First-principles data

Task: estimate the DFT (PBEsol) result for V5Fe (Cmmm).
Answer: volume 12 Å³/atom

Task: estimate the r²SCAN-L result for tetragonal NaBeP (P4/nmm, #129).
Answer: volume 16 Å³/atom

Q: What does DFT (r2SCAN) give for monoclinic Si<sub>2</sub>SnGe (Cc, #9) (under uniaxial strain of -2% in the [001] direction)?
A: The volume is 24 Å³/atom.

Task: estimate the DFT (PBEsol) result for monoclinic LaO<sub>2</sub> (C2/m, #12).
Answer: volume 15 Å³/atom

Task: estimate the r²SCAN+rVV10 result for tetragonal YHf<sub>2</sub>NbO<sub>8</sub> (I-4, #82).
Answer: volume 11 Å³/atom

Q: What does DFT (r2SCAN) give for monoclinic Cu<sub>2</sub>HgSiSeTe<sub>3</sub> (Cm, #8) (under uniaxial strain of -3.6% in the [100] direction)?
A: The volume is 26 Å³/atom.

Q: What does DFT (PBEsol) give for rock salt SrO (Fm-3m, #225) (under uniaxial strain of -0.8% in the [111] direction)?
A: The volume is 17 Å³/atom.
As measured, unstrained SrO (Fm-3m) has a volume of 17.18 Å³/atom (diffraction).

Q: What does hybrid DFT (HSE06) give for orthorhombic Sn<sub>2</sub>Pb<sub>3</sub>Si<sub>3</sub> (Cmm2, #35) (+0.5% biaxial strain parallel to (001))?
A: The volume is 31 Å³/atom.